DFT results

AgCuPt (#216) / revPBE (remark: without LO-TO splitting) / highest phonon wavenumber at q = 0 (without LO–TO splitting): 206 cm-1
rutile SnO2 (#136), -1% equibiaxial strain in (001) / rigid-ion Morse (force field) (remark: without LO-TO splitting) / highest phonon wavenumber at q = 0 (without LO–TO splitting): 881 cm-1; vs measured: unstrained SnO2 (rutile (cassiterite), P42/mnm): highest zone-centre phonon 773 cm⁻¹ (Raman)
Pb3CdSe4 (R-3m) / PBEsol (remark: without LO-TO splitting) / highest phonon wavenumber at q = 0 (without LO–TO splitting): 153 cm-1
TiRhAl2 (#123) / r2SCAN (remark: without LO-TO splitting) / highest phonon wavenumber at q = 0 (without LO–TO splitting): 395 cm-1
TiNbCu2 (#47) / r2SCAN (remark: without LO-TO splitting) / highest phonon wavenumber at q = 0 (without LO–TO splitting): 271 cm-1
delta′-LiAl3 (#221) / PBE (remark: without LO-TO splitting) / highest phonon wavenumber at q = 0 (without LO–TO splitting): 359 cm-1
MgGeN2 (#156), +0.8% equibiaxial strain in (0001) / PBEsol (remark: without LO-TO splitting) / highest phonon wavenumber at q = 0 (without LO–TO splitting): 808 cm-1
ferroelectric NaNO2 / PBEsol (remark: without LO-TO splitting) / highest phonon wavenumber at q = 0 (without LO–TO splitting): 1343 cm-1; vs measured: highest zone-centre phonon 1327 cm⁻¹ (powder, Raman)